First-principles data

When SrGa$_2$As$_2$ (No. 14) ((001) in-plane biaxial strain of -3%) is calculated with TASK (remark: doubtful: the k-points may have missed a band edge, or a crossing of bands), the hole conductivity effective mass (directional harmonic mean) is 0.742 m_e.
When CdSnZnO$_3$ (No. 25) is calculated with r2SCAN, the hole conductivity effective mass (directional harmonic mean) is 1.032 m_e.
We ran WC on Sc$_3$C$_2$F (No. 164) (remark: doubtful) and found that its hole conductivity effective mass (directional harmonic mean) is 0.846 m_e.
When MgGeO$_2$ (No. 99) (3 GPa) is calculated with PBE, the hole conductivity effective mass (directional harmonic mean) is 0.985 m_e.
We ran PBE on LaBiSc2O6 (P3m1, #156) (under 7.5 GPa) and found that its hole conductivity effective mass (directional harmonic mean) is 1.731 m_e.
When Sn$_3$GeSi$_2$N$_8$ (No. 6) (under biaxial strain of +2% in the (100) plane, other dimensions fixed) is calculated with PBE (remark: doubtful), the hole conductivity effective mass (directional harmonic mean) is 1.760 m_e.
We ran PBEsol on HfGeSi$_2$O$_8$ (No. 119) and found that its hole conductivity effective mass (directional harmonic mean) is 1.958 m_e.
When ScAlNb$_2$O$_8$ (No. 21) is calculated with PBEsol (remark: doubtful), the hole conductivity effective mass (directional harmonic mean) is 3.608 m_e.
We ran vdW-DF-cx on SnGeSeTe (R3m) (remark: doubtful: the gap is so narrow that the bands may be inverted) and found that its hole conductivity effective mass (directional harmonic mean) is 0.156 m_e.
We ran PBEsol on lanthanum yttrium oxide (No. 156) and found that its hole conductivity effective mass (directional harmonic mean) is 8.975 m_e.
When Y2ScAlO6 (P4/mmm) (on the lattice of La2ScAlO6) is calculated with PBE, the hole conductivity effective mass (directional harmonic mean) is 1.079 m_e.
When anatase-type tin dioxide ((100) in-plane biaxial strain of -4.5%) is calculated with PBEsol (remark: doubtful), the hole conductivity effective mass (directional harmonic mean) is 2.290 m_e.
In experiments on WS2 (single-layer 2H, P63/mmc), the hole mass is 0.45 m_e (monolayer, doped, 85 K, ARPES). When 2H-WS2 (P63/mmc) is calculated with LDA, the hole conductivity effective mass (directional harmonic mean) is 0.683 m_e.
When Zn$_3$InAlO$_6$ (No. 160) is calculated with r2SCAN, the hole conductivity effective mass (directional harmonic mean) is 0.962 m_e.
When KGe$_2$Br$_5$ (No. 140) is calculated with SCAN, the hole conductivity effective mass (directional harmonic mean) is 2.103 m_e.
When Pb$_2$TiSnO$_6$ (No. 123) (2.5 GPa) is calculated with PBE (remark: doubtful), the hole conductivity effective mass (directional harmonic mean) is 0.498 m_e.